Formula & Space group & System & lab value & Method & Remark & Mean atomic volume [Å3/atom] \\
\hline
Co3Pt5 & Pmm2 & - & - & r2SCAN & - & 13.9 \\
Ag$_4$Cd$_2$SiGeS$_8$ & #6 & (001)-plane biaxial strain: +2% & - & HSE06 & - & 23.3 \\
Li$_2$InNiF$_8$ & #65 & under 6 GPa & - & PBEsol & - & 10.3 \\
Ti$_5$Co$_3$ & #123 & under 3 GPa & - & PBEsol & - & 13.2 \\
Hg3Zn4Te7 & R3m & -4.5% biaxial strain in the (0001) plane & - & PBEsol & - & 29.0 \\
Al$_2$GaP$_2$As & #107 & (110)-plane biaxial strain: +1.5% & - & PBEsol & - & 17.2 \\
NaYIn2Br6 & R3 & - & - & PET-OMat-S (machine-learned potential) & - & 36.3 \\
scheelite zirconium germanate & - & (001)-plane biaxial strain: -0.5% & unstrained ZrGeO4 (I41/a): volume = 10.41 Å³/atom (diffraction) & r2SCAN & - & 10.4 \\
YGaCO & #166 & - & - & PBEsol & - & 13.4 \\
Cr$_4$Al$_{11}$ & #2 & under 12 GPa & - & SOGGA & doubtful: the cells may differ in a second way, such as a distortion that only some of them made, so their differences needn't come from the stated change & 13.1 \\
CsRbCd$_2$SbAs & #44 & - & - & r2SCAN & - & 33.7 \\
CH$_3$Cl$_3$Sn & #62 & under 2 GPa & CH3Cl3Sn (Pnma) at ambient pressure: volume = 20.38 Å³/atom (293 K, diffraction) & rVV10 & - & 16.8 \\
Nb$_2$Cr$_3$Mo & #166 & - & - & SevenNet-0 (machine-learned potential) & - & 14.8 \\
YAlGeO$_5$ & #55 & (010)-plane biaxial strain: +1.5% & - & r2SCAN & - & 10.8 \\
YRhZn$_4$ & #216 & - & - & LDA & - & 14.2 \\
Al6Se5S & P3m1 & at 0.5 GPa & - & r2SCAN+D4 & - & 24.0 \\
TiCo$_4$Ge$_3$ & #139 & under 9 GPa & - & mBEEF & doubtful & 11.5 \\
Y2CoWO6 & R-3, No. 148 & spins alternating (0001) planes & - & r2SCAN & - & 11.7 \\
UIrSi & #62 & (001)-plane biaxial strain: +0.5% & - & MACE-MPA-0 (machine-learned potential) & - & 18.0 \\
Pb4SnS3Se2 & I4/mmm & - & - & HSE06 & - & 27.3 \\
Ti2TaC & P63/mmc & at 20 GPa & - & r2SCAN+SOC & - & 13.0 \\
Rb$_3$KCu$_2$P$_2$ & #6 & - & - & PET-MAD-S 1.6+D3(BJ) (machine-learned potential) & - & 27.6 \\
Be$_2$Zn$_3$Se$_5$ & #160 & - & - & PBEsol & - & 20.2 \\
Sc$_3$PtCu$_2$ & #123 & - & - & MACE-MPA-0 (machine-learned potential) & - & 17.5 \\
GeClF$_3$ & #36 & under 3 GPa & - & r2SCAN+D3(BJ) & - & 15.5 \\
Fe$_3$PtSi$_4$ & #146 & - & - & r2SCAN & - & 11.7 \\
Al4PAsSb2 & Amm2 & at 1 GPa & - & LDA & - & 24.6 \\
ζ′-Au$_5$Sn & - & (0001)-plane biaxial strain: +3% & unstrained Au5Sn (R32): volume = 17.88 Å³/atom (diffraction) & PET-OMat-S (machine-learned potential) & - & 19.2 \\
TiMoS$_2$Te$_2$ & #187 & - & - & r2SCAN+rVV10 & - & 22.3 \\
Mg2PdAl & P63/mmc & - & - & HSE06 & - & 18.0 \\
NaUO$_3$ (sodium uranate(V)) & #221 & - & NaUO3 (Pnma): volume = 14.11 Å³/atom (diffraction) & TM & - & 15.5 \\
Pb$_2$IrBiO$_6$ & #148 & - & - & MACE-MPA-0 (machine-learned potential) & - & 15.0 \\